Mg(BrO₃)₂ (magnesium bromate) (P2₁) by r2SCAN -> magnetic moment per atom 0.00 Bohr magnetons per atom
BaNi2F6 (Fm-3m), transition: Néel by r2SCAN fit to orders, mean field -> MFA antiferromagnetic transition temperature T_N by energy-mapping analysis 444 K
Fe₃Ni₃Ge₂ (P4̄m2) by r2SCAN -> magnetic moment per atom 1.15 Bohr magnetons per atom
CrBO3 (R-3c), double counting: following, kelvin: 600 by PBEsol+DMFT at 600 K -> proportion of states on the magnetic ions at the poorer edge of the DMFT band gap, defined as 0 if the gap is absent or set by a broad band 78 %, mean long-time local moment on chromium in dynamical mean-field theory 3.0 μ_B
CaAl₂S₄ (calcium thioaluminate) (Pc) by HSE06 -> calculated minimum direct energy gap 4.92 eV [measured: CaAl2S4 (Fddd): band gap = 4.63 eV (single crystal, 300 K, optical energy gap)]
Tl2Co3O3(SO4)2 (P321) by r2SCAN -> mean atomic volume 16.0 Å³/atom
In₃TiCl₂F₄ (P4/mmm) by r2SCAN+U -> enthalpy of formation -2.17 eV per atom
LuZn2 (Fd-3m) by r2SCAN -> mean atomic volume 17.8 Å³/atom
MgNb₂Co₃Sb₃ (P3m1) by PBE -> density ρ 7.75 g/cm^3, decomposition energy (negative if stable) -106 meV per atom, atomisation energy per atom 4.65 eV per atom, density of states at the Fermi level 0.23 per eV per atom
K₃CrO₄ (potassium hypochromate) (I4̄2m) by PBE -> maximum local magnetic moment 0.72 μ_B, μ0M 0.07 T, abs(P(EF)) 100 %, energy by which FM order is favored over the best competing order 1 meV per magnetic atom
K2P3 (Fmmm) by r2SCAN -> calculated minimum direct energy gap 0.92 eV
Hf₂ZnGa₅ (P4/mmm) by PBE -> enthalpy of formation -0.36 eV per atom
ordered NiTe₀.₅Se₁.₅ (P2₁) by r2SCAN -> maximum local magnetic moment 1.18 μ_B, μ0M 0.00 T, abs(P(EF)) 3 %
Co₂Mn₃TiO₈ (C2/m) by r2SCAN -> magnetic moment per atom 0.50 Bohr magnetons per atom
Zr₃Ru₄SnTe₂ (P3m1) by r2SCAN -> incompressibility 164 GPa
NaTiF₅ (I2₁2₁2₁) by r2SCAN -> density ρ 2.32 g/cm^3, atomisation energy per atom 4.95 eV per atom